DFT results

Crystal & Space group & System & expt. & Functional & Remark & Result \\
\hline
Zr$_3$NbO$_8$ & P$\bar{4}$3m & - & - & DFT (LDA) & - & density of states within about 0.4 eV of the Fermi energy 0.437 states/eV per atom \\
LaRhF$_6$ & R$\bar{3}$ & - & - & DFT-r2SCAN & - & bulk modulus K 17 GPa \\
Y2O & P63mc & - & - & MACE-MPA-0 (machine-learned potential) & - & volume per atom 21 Å^3/atom \\
VBiO5 & C2/c & on the lattice of VSbO5 & - & rSCAN & - & computed band gap E$_g$ 1.6 eV \\
Sb$_4$Te$_4$SeS & P2/m & - & - & r2SCAN+rVV10 & doubtful: the gap is so narrow that the bands may be inverted & hole effective mass (harmonic mean over directions) 0.089 m_0 \\
Fe2Co3Ge & P-3m1 & -3% uniaxial strain along [0001] & - & PBEsol+DMFT & - & computed band gap E$_g$ 0.0 eV \\
FeRh$_3$Al$_2$ & P4/mmm & uniaxially strained by -3% along [100] & - & DFT-r2SCAN & - & magnetic moment per atom 0.7 μB/atom \\
CdFCl & R$\bar{3}$m & - & - & r2SCAN+D3(BJ) & - & cell length a 3.837 Å; unit-cell edge length c 26.61 Å; density 4.899 g/cm3; mean nearest-neighbour (NN) spacing 2.404 Å; mean interatomic distance between cadmium and its 7 nearest neighbouring atoms 2.463 Å \\
LiNa2BiCl6 & R3 & - & - & DFT (LDA) & - & computed smallest valence-to-conduction band gap at the same k-point 3.929 eV \\
chalcopyrite magnesium silicon arsenide & - & (100) in-plane biaxial strain of +0.8% & - & PET-OMAD-S+D3(BJ) (machine-learned potential) & - & total energy per atom referenced to zero strain 0.750 meV per atom; mean in-plane stress σ$_∥$ (positive = tensile) 0.638 GPa \\
ZnAl2O4 spinel & Fd-3m & -2.25% uniaxial strain along [110], other dimensions held & - & WC & - & computed smallest valence-to-conduction band gap at the same k-point 4.119 eV \\
Ca4PSbBr2 & P2/m, no. 10 & - & - & DFT-PBEsol & - & hole effective mass (harmonic mean over directions) 0.460 m_0; VRH shear modulus G 18.67 GPa; E$_{Hill}$ 47.06 GPa; ν (Hill average) 0.260; polycrystalline longitudinal elastic wave velocity v$_l$ 4.088 km s⁻¹ \\
MgZn$_4$STe$_4$ & I$\bar{4}$ & - & - & DFT-PBEsol & - & effective mass of electrons 0.11 m_0 \\
silver thiophosphate (Ag$_3$PS$_4$) & I$\bar{4}$2m & - & Ag3PS4 (Pmn21): band gap = 2.43 eV (powder, diffuse reflectance) & DFT-HSE06 & - & computed band gap E$_g$ 2.2 eV \\
Cs$_2$ZnO$_2$ & I4/mmm & - & - & mBJ & - & computed smallest valence-to-conduction band gap at the same k-point 3.524 eV \\
Cu2HgTiSSe3 & Cm & - & - & DFT-PBEsol & - & computed smallest valence-to-conduction band gap at the same k-point 0.267 eV \\
Sn$_2$F$_3$Cl & Cmcm & - & - & DFT-r2SCAN & - & effective mass of electrons 0.56 m_0 \\
2Ha-tantalum diselenide & - & [1$\bar{1}$00], [0001] shear strain component = +3.38% & - & rev-vdW-DF2 & - & density of states within about 0.2 eV of the Fermi energy 0.831 states/eV per atom; total energy per atom referenced to zero strain 0.591 meV per atom; stress in shear 0.244 GPa \\
WTa$_3$ & Cmmm & - & - & DFT-r2SCAN & without LO-TO splitting & highest optical phonon frequency at Γ 174 1/cm \\
Al3AsSb2 & P3m1 & at 1 GPa & - & MS-PBEl & - & volume per atom 27 Å^3/atom \\
MgHfN$_2$ & P3m1 & - & - & SCAN+rVV10 & - & ΔH$_f$ -1.7 eV/atom \\
Ti$_5$Co & P4/mmm & - & - & DFT-r2SCAN & - & spin polarisation of the electronic states near the Fermi level 1.20 %; max. atomic spin moment m$_s$ 1.208 μ_B \\
Mg2Cd3Te5 & R-3m & - & - & OFR2 & - & volume per atom 27 Å^3/atom \\
27R-silicon carbide & - & uniaxially strained by -1.5% along [1$\bar{1}$00] & - & DFT-PBEsol & - & total energy per atom referenced to zero strain 3.422 meV per atom; uniaxial stress (tension positive) -7.084 GPa \\